zinc-blende ZnO, +2.4% strain along the [001] axis, no transverse cell relaxation; QSGW; calculated minimum vertical band gap: 3.752 eV [experiment: unstrained ZnO (zinc blende, F-43m): band gap 3.27 eV]
Sr₂HgP₂ in I4/mmm, No. 139; LAK; ΔHf: -0.89 eV atom⁻¹
KRhS₂ in P3̄m1, No. 164; r2SCAN; lowest ω_opt(Γ) (< 0 if imaginary): 106.5 cm^-1; average ε∞: 8.506; directionally averaged long-wavelength refractive index: 2.917
titanium dioxide(B), +0.5% uniaxial strain parallel to [001]; r2SCAN; a-axis length: 12.18 angstrom; lattice parameter b: 3.729 angstrom; lattice parameter c: 6.593 angstrom; theoretical density: 3.710 g/cm³; mean nearest-neighbor separation: 1.851 angstrom; shortest O nearest-neighbour distance: 1.765 angstrom [experiment: TiO2 (C2/m): a = 12.179, b = 3.741, c = 6.525 Å (powder, diffraction, on the paper's own axes); unstrained TiO2 (TiO2(B), monoclinic, C2/m): density 3.73 g/cm³]
CdMg₃Se₄ in R3̄m, No. 166; WC; calculated Eg: 0.97 eV
ScGaN₂ in P3̄m1, No. 164; PBEsol; ΔHf: -1.11 eV atom⁻¹
K₂GaInO₄ in P2/m, No. 10; PBEsol; lowest ω_opt(Γ) (< 0 if imaginary): 107.6 cm^-1
Ag₈CuNi in Cmmm, No. 65; HISS; volume: 16.4 Å³/atom
BaCa₂Bi₂ in P3̄m1, No. 164; r2SCAN; me*: 0.52 mₑ
CaAgIn in I4/mmm, No. 139, same cell size and shape as CaMgIn; PBEsol; mean density of states in a window of roughly ±0.2 eV centred on EF: 0.603 states/eV per atom; Drude ħω_p (rms average over x, y and z): 4.892 eV; ħω_p,ab: 5.421 eV; Drude plasma energy ħω_p along the c axis: 3.607 eV; mean ρ0 × λ over crystal directions: 13.76 10⁻¹⁶ Ω m²; ab-plane ρ × λ: 11.81 10⁻¹⁶ Ω m²
ZrGe₂O₆ in P3̄1m, No. 162; rigid-ion Morse (force field); compression modulus: 266 GPa
Ti₆AgIn in Pm3̄, No. 200; r2SCAN; volume: 17.3 Å³/atom
NbRu₂ in Immm, No. 71; r2SCAN (remark: without LO-TO splitting); maximum zone-center phonon frequency (no LO-TO splitting): 196 cm^-1
C15 NbCo₂, +3% uniaxial strain parallel to [111]; SevenNet-0 (machine-learned potential); volume: 12.9 Å³/atom [experiment: unstrained NbCo2 (Fd-3m): volume 12.95 Å³/atom (diffraction)]
In₃N₂ in C2/m, No. 12; r²SCAN+D3(BJ); mean density of states in a window of roughly ±0.4 eV centred on EF: 0.117 states/eV per atom
MgSbSe₂I in C2/m, No. 12, -1.6% uniaxial strain parallel to [100]; HSE06; calculated Eg: 1.88 eV
FeCo₂Pt in P4/mmm, No. 123; PBEsol; mean density of states in a window of roughly ±0.2 eV centred on EF: 1.020 states/eV per atom; average band velocity magnitude at EF: 3.234 10⁵ m/s; spin polarisation near the Fermi level: -45.48 %; shear modulus (VRH average): 112.1 GPa; polycrystalline Young's modulus (Hill): 288.4 GPa; elastic constant C11: 318.1 GPa
Na₄BaP₂ in R3̄m, No. 166, same cell size and shape as Na₄BaAs₂; evGW@r²SCAN; calculated minimum vertical band gap: 1.500 eV
SrHfAu₂ in P4/mmm, No. 123; HISS; lowest ω_opt(Γ) (< 0 if imaginary): 68.41 cm^-1
Ge₂STe in Cm, No. 8, (001)-plane biaxial strain: +0.5%; r²SCAN0; calculated Eg: 1.45 eV
zircon-type lutetium orthovanadate in I4₁/amd, No. 141, +2% strain along the [110] axis, no transverse cell relaxation; r2SCAN; static dielectric constant κ: 12.0
W₃Mo₃Al₂C₄ in P3̄m1, No. 164; LDA+SOC; mean density of states in a window of roughly ±0.4 eV centred on EF: 0.683 states/eV per atom
InAl₃P₃As in P3m1, No. 156, same cell size and shape as InGa₃P₃As; optB88-vdW; calculated Eg: 1.44 eV
BaCa in Fd3̄m, No. 227; r²SCAN+SOC; calculated Eg: 0.00 eV
CsCaCO3F in P-6m2; LDA (remark: doubtful: it includes the strain energy of another functional's geometry); ΔHf: -2.68 eV atom⁻¹
B20 CoSi in P213; PBEsol0; calculated Eg: 0.39 eV
TiWCN in I4₁md, No. 109; PET-OMat-S (machine-learned potential); compression modulus: 279 GPa
SrOCl in C2/m, No. 12, same cell size and shape as CaOCl; r²SCAN+D3(BJ); lowest ω_opt(Γ) (< 0 if imaginary): 89.39 cm^-1
Rb2ThBr2I4 in C2/m, on the lattice of Cs2ThBr2I4; HSE06; calculated Eg: 4.18 eV
GeSi2 in I41/amd, +2.4% biaxial strain in the (001) plane, other dimensions held; HSE06; calculated minimum vertical band gap: 0.882 eV
MgScPtCu in F4̄3m, No. 216; rSCAN (remark: doubtful: it includes the strain energy of another functional's geometry); ΔHf: -0.72 eV atom⁻¹
PdCuAl2 in P4/mmm; HSE06; ΔHf: -0.66 eV atom⁻¹